Computed values

P1 Pt5 Sn1 in P4/mmm, tetragonal; LDA; D(E) averaged from about 0.2 eV below to about 0.2 eV above E_F: 0.354 states/eV per atom
Br2 I1 La1 in R-3m, rhombohedral; r²SCAN+D3(BJ) (remark: doubtful); effective mass of electrons: 8.82 mₑ
Cu1 La2 O2 in I4/mmm, tetragonal, using the La2ZnO2 cell parameters; mBEEF; D(E) averaged from about 0.2 eV below to about 0.2 eV above E_F: 0.358 states/eV per atom
NiAs-type titanium monosulphide, -2.4% [1-100] uniaxial strain; vdW-DF2; average volume per atom: 16 Å3/atom; vs experimental value: unstrained TiS (P63/mmc): volume 15.18 Å³/atom (diffraction)
ordered Hf0.75Zr0.25S1.25Te0.75 in P3m1, trigonal; HSE06+D3(BJ); calculated E_gap: 0.0 eV
Bi1 In1 O2 Sc1 in I4mm, tetragonal; revTPSS; D(E) averaged from about 0.2 eV below to about 0.2 eV above E_F: 0.209 states/eV per atom
TaPbP in P4/nmm; rev-vdW-DF2; D(E) averaged from about 0.2 eV below to about 0.2 eV above E_F: 0.458 states/eV per atom
Ag1 Ba1 Ge1 in P4/nmm, tetragonal; r²SCAN+SOC; average volume per atom: 28 Å3/atom
BaAu3Si in Pm-3m; PBEsol; lowest zone-centre optic mode frequency (negative when imaginary): -83.64 cm⁻¹
ordered LiCdP0.5Sb0.5 in R3m, rhombohedral; HSE06; calculated E_g^dir: 0.398 eV
ordered Si0.5Ge0.5 in P63mc, hexagonal; HSE06; lowest zone-centre optic mode frequency (negative when imaginary): 43.73 cm⁻¹
ordered AlP0.2As0.4Sb0.4 in R3m, rhombohedral; PET-MAD-S 1.6 (machine-learned potential); formation energy per atom: -0.4 eV/atom
ordered InSb0.75P0.25 in Cm, monoclinic, -1% [001] uniaxial strain; PBEsol; average volume per atom: 32 Å3/atom
Be1 Hg2 Se5 Zn2 in I-4m2, tetragonal; PBEsol; hole effective mass (harmonic mean over directions): 0.108 mₑ; G_VRH: 23.57 GPa; Young's modulus (Voigt–Reuss–Hill average): 62.69 GPa; C11: 96.40 GPa; C12: 32.81 GPa
Hf3C2O in P-3m1; PBEsol (remark: without LO-TO splitting); ω_max(Γ): 631 cm⁻¹
Ag1 Li1 Te1 in Cmme, orthorhombic; PBEsol; effective mass of electrons: 0.71 mₑ